DFT results

GaCuPt$_2$ (space group P4/mmm) | AM05 | volume 13.7 Å³ per atom
Sn$_2$Ge$_2$S$_3$Se (space group Cm) | vdW-DF3-opt1 (remark: doubtful: it includes the strain energy of another functional's geometry) | energy of formation -0.40 eV per atom
PtAg (space group Pm-3m) | BEEF-vdW | volume 17.2 Å³ per atom
MgCaLi$_2$Br$_4$Cl$_2$ (space group P1) | r²SCAN (remark: doubtful) | hole mass (harmonic mean over directions) 1.929 m_e
Mn$_2$Cd$_3$SeTe$_4$ (space group I$\bar{4}$m2) | PBEsol (remark: not the ground state) | energy of formation -0.23 eV per atom
Al$_8$NiTi$_2$ (space group P4/mmm) | LDA | energy of formation -0.43 eV per atom
marcasite FeS2 (space group Pnnm), at 2 GPa | r²SCAN | elastic Debye temperature 732.6 K [experiment: FeS2 (pyrite, Pa-3) at ambient pressure: Debye temperature 645 K (calorimetric)]
In$_4$N$_2$PSb (space group P3m1) | PBEsol | lowest optical phonon at the zone centre (negative if imaginary) 22.75 cm⁻¹
Cu2ZnSnSeSTe2 (space group #8) | LDA | density of states within about 0.2 eV of the Fermi level 0.123 states/eV per atom
GaPd$_5$Y (space group P4/mmm) | HSE06 | density of states within about 0.2 eV of the Fermi level 0.245 states/eV per atom
ZrAg$_2$Cl$_6$ (space group R$\bar{3}$) | r2SCAN+D3(BJ) (remark: without LO-TO splitting) | top optical phonon 327 cm⁻¹
Mg2SSe (space group I-42d) | PBEsol | lowest optical phonon at the zone centre (negative if imaginary) 86.02 cm⁻¹ | mean lattice thermal conductivity at 300 K 10.37 W/(m K) | lattice thermal conductivity across the c axis at 300 K 10.34 W/(m K) | lattice thermal conductivity along the c axis at 300 K 10.43 W/(m K) | mean lattice thermal conductivity at 300 K with a single isotope of each element 10.80 W/(m K)
Sc$_2$Te$_3$ (space group R$\bar{3}$c) | r²SCAN (remark: doubtful) | mean electron mass 0.75 electron masses
GaInO$_2$ (space group R$\bar{3}$m) | MACE-MPA-0 (machine-learned potential) | highest zone-centre vibration of the computed cell 566.3 cm⁻¹
LaFe2Ge2 (space group I4/mmm) | HSEsol | density of states within about 0.2 eV of the Fermi level 0.305 states/eV per atom
YBaB$_2$O$_6$ (space group R$\bar{3}$), cell parameters taken from BaScB$_2$O$_6$ | PBEsol | mean distance to the nearest neighbour 1.568 Å | mean distance from the Y site to its 6 nearest neighbours 2.192 Å
Mn2FeNi9 (space group P-3m1) | HSE06 | net moment 1.44 μB per atom
PtNb$_2$ (space group I4/mcm) | r²SCAN | lowest optical phonon at the zone centre (negative if imaginary) 89.90 cm⁻¹
GaCo$_4$Y (space group F$\bar{4}$3m), ε_[001] = -3%, uniaxial | HSE06 | theoretical band gap 0.00 eV
TiBaP$_2$O$_8$ (space group P$\bar{3}$m1) | HSE06 (remark: doubtful) | hole mass (harmonic mean over directions) 1.983 m_e
BiKTe$_2$ (space group R3m), at p = 3 GPa | MACE-MPA-0 (machine-learned potential) | volume 34.5 Å³ per atom
Al$_8$LaZn$_3$ (space group P3m1), cell parameters taken from Mg$_3$LaAl$_8$ | LDA | density of states within about 0.4 eV of the Fermi level 0.469 states/eV per atom
Al$_5$CuRh$_4$ (space group P$\bar{6}$m2) | HSE06 | density of states within about 0.2 eV of the Fermi level 0.437 states/eV per atom
InRhIrTi (space group I$\bar{4}$m2), (001) plane strained biaxially by +1% | SCAN+rVV10 | theoretical band gap 0.00 eV
AlLi$_2$BS$_4$ (space group I$\bar{4}$) | rSCAN (remark: doubtful: it includes the strain energy of another functional's geometry) | energy of formation -1.19 eV per atom
Ni2AuGa (space group Cmmm) | PBEsol | energy of formation -0.20 eV per atom
ZrHfFe$_2$Mn$_2$Si$_4$ (space group C222), strained +1.8% in shear between [010] and [001] | PBEsol | net moment 0.59 μB per atom
Ba2Ag (space group I4/mmm) | r2SCAN+SOC | theoretical band gap 0.00 eV
Cd$_4$STe$_3$ (space group P3m1) | r²SCAN | energy of formation -0.59 eV per atom
SrAgBi (space group I41md) | PET-OMat-S (machine-learned potential) | volume 32.4 Å³ per atom [experiment: SrAgBi (P63/mmc): volume 29.10 Å³/atom (diffraction)]
GeCu$_2$O$_4$ (space group Fddd), +2% (110) biaxial strain, out-of-plane dimension fixed | HSE06 | mean distance to the nearest neighbour 1.824 Å | shortest distance from Cu to its first shell of neighbours 1.942 Å | longest distance from Cu to its first shell of neighbours 1.968 Å
InAgAuPd (space group I$\bar{4}$m2) | MACE-MPA-0 (machine-learned potential) | lowest optical phonon at the zone centre (negative if imaginary) 75.34 cm⁻¹